Calculated properties

Formula  Space group  Case  Method  Remark  Result  measured
CeNi4B  P6/mmm  -  PBEsol  -  log10 of the Kondo temperature TK in K 3.9; probability of the Ce 4f⁰ configuration (Kondo model) 45 %; energy-averaged 4f-shell hybridization (−3 eV ≤ E − EF ≤ 0) 243 meV  -
sodium perrhenate  I41/a  -  PBE  -  K0 23 GPa  -
Ba15 Ni2 P2  Immm  -  r2SCAN  -  largest atom-resolved magnetic moment 0.48 μB; magnetisation μ0M 0.01 T; spin polarization ratio at the Fermi energy (absolute value) 18 %; min(E_non-FM) − EFM 16 meV per magnetic atom  -
Pd2 Rh1 Se6  P-31m  -  r2SCAN  -  total magnetic moment per atom 0.00 μ_B/atom  -
cobalt orthosilicate  Fd-3m  -  r²SCAN+U+rVV10  -  density 5.19 g/cm3; decomposition energy ΔEd (compound minus competing phases) 13 meV/atom  density 5.17 g/cm³ (spinel)
cubic Laves phase EuPt2  -  -  PBE  -  largest atom-resolved magnetic moment 6.73 μB; magnetisation μ0M 1.36 T; spin polarization ratio at the Fermi energy (absolute value) 38 %; min(E_non-FM) − EFM 13 meV per magnetic atom  ordered moment 7 μB (single crystal, for Eu, magnetization), net moment 2.33 μB/atom (by magnetisation measurements, on a single crystal)
C1 Mn2  I41/amd  -  r2SCAN  -  formation energy per atom 0.00 eV atom⁻¹  -
K3Sb2(NO3)2F7  C2/m  -  HSE06  -  calculated minimum direct band gap 4.96 eV  -
cubic perovskite strontium ferrate(IV)  -  -  r2SCAN  -  largest atom-resolved magnetic moment 3.18 μB; spin polarization ratio at the Fermi energy (absolute value) 10 %  ordered moment 2.7 μB (perovskite, for Fe, 77 K, helical spin structure)
ordered Ba0.5Sr0.5S  P4/mmm  -  r²SCANh  -  calculated minimum direct band gap 3.26 eV; density 3.94 g/cm3  -
Rb5K5Cd3O8  Cm  -  DD-r²SCANH with spin-orbit coupling  -  calculated bandgap 3.55 eV  -
vacancy-ordered double perovskite Cs2PtBr6  Fm-3m  -  rev-vdW-DF2  -  formation energy per atom -1.10 eV atom⁻¹  -
ordered Mg0.25Hg0.75Se  P-43m  -  r²SCAN+rVV10  -  total magnetic moment per atom 0.00 μ_B/atom  -
α-lithium aluminate  R-3m  -  HSE06  -  calculated minimum direct band gap 8.57 eV; density 3.43 g/cm3; decomposition energy ΔEd (compound minus competing phases) -82 meV/atom  density 3.41 g/cm³ (α)
Co1 O14 Pa4 Tm2  C2/m  -  r²SCAN+U  -  formation energy per atom -3.81 eV atom⁻¹  -
B1 Fe4 Lu1  P6/mmm  -  r2SCAN  -  total magnetic moment per atom 1.40 μ_B/atom  saturation moment per atom 0.87 μB (CeCo4B type, 4.2 K)
Se4 Sn1 Zr1  Imm2  -  HSE06  -  calculated bandgap 0.49 eV  -
alpha-thorium tetrachloride  -  -  r2SCAN  -  electronic dielectric permittivity εel (r2SCAN meta-GGA) 3.69  -
Cr1 Ru3 Si3 Te1  R3  ISPIN = 1  r2SCAN  -  density 8.31 g/cm3; energy of cohesion 5.01 eV atom⁻¹; density of states at the Fermi level 0.10 per eV per atom  -
Mn3PdB4  Pm  -  r2SCAN  -  formation energy per atom -0.28 eV atom⁻¹  -
V5MoSi2  P-4m2  -  PBE  -  formation energy per atom -0.47 eV atom⁻¹  -
arsenic trioxide  C2  -  HSE06  -  calculated minimum direct band gap 5.01 eV  As2O3 (monoclinic, P21/c): band gap 4.0 eV
ErAgP2Se6  P-31c  -  r²SCAN+rVV10  4f levels left out  calculated minimum direct band gap 2.00 eV  -
B1 Cu1 S4 Zn2  I-42m  -  PBE  -  average volume per atom 17.1 Å³ per atom  -